C6H2Cl3OTl (C2/c): theory against experiment

Volume: calculated: r2SCAN+rVV10 14.99 Å³/atom | expt.: 15.62 Å³/atom (100 K, diffraction)